{"formula": "monoclinic ordered Hf0.5Zr0.5VS4", "sg": "C2/m, no. 12", "xc": "r2SCAN", "magnetic moment [Bohr magnetons per atom]": 0.17}
{"formula": "NaSi2N3", "sg": "Cmc21", "xc": "PET-OMat-S (machine-learned potential)", "V/N [Å³ per atom]": 10.8, "experiment": "volume 10.59 Å³/atom (293 K, diffraction)"}
{"formula": "orthorhombic CdSbS2Cl", "sg": "Pnma, no. 62", "case": "(001)-oriented surface, 19.2 Å film", "xc": "LDA", "E_vac − E_VBM [eV]": 5.46}
{"formula": "orthorhombic NaFeF3", "sg": "Cmcm, no. 63", "case": "(110)-oriented surface, 6.0 Å film", "xc": "PBE", "avg. NN distance rNN [Å]": 2.033, "slab thickness d between the centres of the outermost atoms [Å]": 5.159, "shortest interatomic distance [Å]": 1.904}
{"formula": "monoclinic ordered ReNi2Ga0.5Al0.5", "sg": "C2/m, no. 12", "case": "(100)-oriented surface, 10.6 Å film", "xc": "LDA", "electronic density of states near the Fermi level (within about 0.2 eV) [states/eV per atom]": 1.210}
{"formula": "NbS2", "sg": "P63/mmc", "case": "neutral S vacancy, 24-atom cell", "xc": "optB86b-vdW", "remark": "doubtful", "electronic density of states near the Fermi level (within about 0.4 eV) [states/eV per atom]": 0.561}
{"formula": "GdPt3", "sg": "Pm-3m", "case": "(111) surface, 7.1 Å film", "xc": "PBE", "electronic density of states near the Fermi level (within about 0.2 eV) [states/eV per atom]": 0.897, "spin polarization around the Fermi energy [%]": 1.44, "largest single-site spin moment (m_max) [Bohr magnetons]": 6.951}
{"formula": "monoclinic Co3NiSi4", "sg": "P21, no. 4", "case": "(001)-oriented surface, 8.9 Å film", "xc": "PBEsol", "remark": "doubtful: it includes the strain energy of another functional's geometry", "surface energy [J/m²]": 1.73}
{"formula": "orthorhombic ordered Ga0.25Al0.75P", "sg": "Pmn21, no. 31", "case": "Sn at the Al position (SnAl) (site 1 of 3), 16.7% Sn", "xc": "r2SCAN", "calculated largest eigenvalue gap in the neighborhood of the Fermi level [eV]": 1.333, "calculated energy gap between occupied and unoccupied states [eV]": 0.000}
{"formula": "RhCo2", "sg": "P-3m1", "case": "(10-10) surface, 6.8 Å film", "xc": "PBE", "magnetic moment [Bohr magnetons per atom]": 1.44}
{"formula": "tetragonal ordered Mg0.5Cd0.25Zn0.25O", "sg": "P4mm, no. 99", "case": "(110)-oriented surface, 11.0 Å film", "xc": "PBE0@PBE", "calculated bandgap [eV]": 3.22}
{"formula": "rhombohedral ordered InTe0.5Se0.5", "sg": "R3m, no. 160", "case": "neutral antisite Se on the Te sublattice (SeTe), 28-atom cell, from the pure elements", "xc": "PBE+D3", "remark": "doubtful: it includes the strain energy of another functional's geometry", "formation energy E_f [eV]": -0.49}
{"formula": "orthorhombic BiSbSe2I2", "sg": "Pmc21, no. 26", "case": "isolated sheet, 1 layer", "xc": "PBE", "conduction band minimum below the vacuum level [eV]": 4.47}
{"formula": "4H-SnS2", "case": "isolated sheet, 1 layer", "xc": "LDA", "E_vac − E_VBM [eV]": 6.98, "experiment": "SnS2 (P-3m1): ionisation energy 6.44 eV (single crystal, 300 K, slight surface contamination, possible band bending, XPS)"}
{"formula": "trigonal ScInAlN3", "sg": "P3m1, no. 156", "case": "Pb at the In position (PbIn), 1 in 4", "xc": "LDA", "remark": "doubtful: the moment doesn't fit the electron count, so bands are partly filled on this k-mesh", "total spin moment per cell [Bohr magnetons]": 0.615, "largest single-site spin moment (m_max) [Bohr magnetons]": 0.131}
{"formula": "B5NP4", "sg": "Cm", "case": "neutral B vacancy (site 3 of 5), 30-atom cell", "xc": "PBEsol", "mean outward NN displacement Δr around the defect [Å]": 0.169, "greatest distance moved by any host atom [Å]": 0.405}